Simulation summary

At the DFT (r2SCAN) level, AlB2-type MoB<sub>2</sub> shows a volume of 8.7 Å³ per atom. Experimentally, it has a volume of 8.27 Å³/atom (diffraction).
According to PBE+D3(BJ), B2NP (Cm) (+0.75% uniaxial strain along [010]) has a volume of 9.6 Å³ per atom.
At the PET-OMat-S (machine-learned potential) level, T2-MgAl<sub>2</sub>C<sub>2</sub> (ε_[11-20] = -3%, uniaxial) shows a volume of 11.4 Å³ per atom. Measurements on unstrained MgAl2C2 (P-3m1) find a volume of 11.49 Å³/atom (298 K, diffraction).
At the DFT-PBEsol level, InAsAlP3 (P3m1) shows a volume of 22.4 Å³ per atom.
At the DFT-PBEsol level, CaMg2Sb2 (P-3m1) (+0.5% biaxial strain in the (0001) plane) shows a volume of 28.0 Å³ per atom. When unstrained CaMg2Sb2 (P-3m1) is measured, the volume is 28.51 Å³/atom (diffraction).
At the PET-OMAD-S (machine-learned potential) level, Mg3Sb2 (P-3m1) (at 3 GPa) shows a volume of 24.2 Å³ per atom. Experimentally, Mg3Sb2 (P-3m1) at ambient pressure has a volume of 26.18 Å³/atom (diffraction).
According to DFT-PBEsol, TiAgCuRu (P4mm) has a volume of 14.3 Å³ per atom.
At the DFT-PBEsol level, cubic GaP (ε<sub>biax</sub> = -1% in the (001) plane) shows a volume of 19.9 Å³ per atom. In the lab, unstrained GaP (F-43m) shows a volume of 20.24 Å³/atom (diffraction).
According to DFT-PBEsol, InAlPAs (P3m1, trigonal) (ε<sub>biax</sub> = +1.5% in the (0001) plane) has a volume of 24.6 Å³ per atom.
At the MEAM (force field) level, Cr (Im-3m, cubic) (pressurized to 2 GPa) shows a volume of 11.8 Å³ per atom. Experimentally, Cr (Im-3m) at ambient pressure has a volume of 11.99 Å³/atom (diffraction).
At the rev-vdW-DF2 level, B11 TiCu shows a volume of 14.1 Å³ per atom. When it is measured, the volume is 14.22 Å³/atom (diffraction).
According to DFT-PBE, B1 ZrC (pressurized to 12 GPa) has a volume of 12.4 Å³ per atom. Experiment gives ZrC (Fm-3m) at ambient pressure a volume of 12.98 Å³/atom (298 K, diffraction).
At the PBE+D3 level, 2H-SnS2 (P-3m1) shows a volume of 23.6 Å³ per atom.
At the vdW-DF2 level, AgAl3 (P-6m2) shows a volume of 18.2 Å³ per atom.
According to DFT-PBEsol, hcp Ag (P6<sub>3</sub>/mmc, hexagonal) (ε<sub>biax</sub> = +0.5% in the (0001) plane) has a volume of 16.8 Å³ per atom. In experiments on unstrained Ag (P63/mmc), the volume is 17.81 Å³/atom (diffraction).
According to DFT-PBE, hexagonal LiO (P63/mmc) (at 6 GPa) has a volume of 7.7 Å³ per atom. Experiment gives LiO (P63/mmc) at ambient pressure a volume of 8.37 Å³/atom (diffraction).
According to DFT-PBEsol, InAlP<sub>2</sub> (P3m1, trigonal) (ε<sub>biax</sub> = -3% in the (0001) plane) has a volume of 21.8 Å³ per atom.
According to DFT-PBEsol, zinc-blende ZnS (ε_[110] = +2%, uniaxial) has a volume of 19.3 Å³ per atom. Experimentally, unstrained ZnS (F-43m) has a volume of 20.51 Å³/atom (diffraction).
According to DFT-PBEsol, wurtzite BN (pressurized to 16 GPa) has a volume of 5.7 Å³ per atom. Experiment gives BN (F-43m) at ambient pressure a volume of 5.91 Å³/atom (diffraction).
According to optB86b-vdW, rock-salt SrS (Fm-3m) (-1% uniaxial strain along [001]) has a volume of 26.9 Å³ per atom. In the lab, unstrained SrS (Fm-3m) shows a volume of 27.14 Å³/atom (diffraction).
At the DFT-PBEsol level, LiAgSb2 (P4/nmm) shows a volume of 21.4 Å³ per atom.
At the DFT-PBEsol level, rhombohedral LaAlO<sub>3</sub> (R-3c, rhombohedral) shows a volume of 10.8 Å³ per atom. In the lab, it shows a volume of 10.85 Å³/atom (diffraction).
At the DFT-PBEsol level, Ga<sub>2</sub>AlP<sub>3</sub> (I-4m2, tetragonal) shows a volume of 20.2 Å³ per atom.
According to MACE-MPA-0 (machine-learned potential), NbCo2Al (P4/mmm) has a volume of 13.0 Å³ per atom.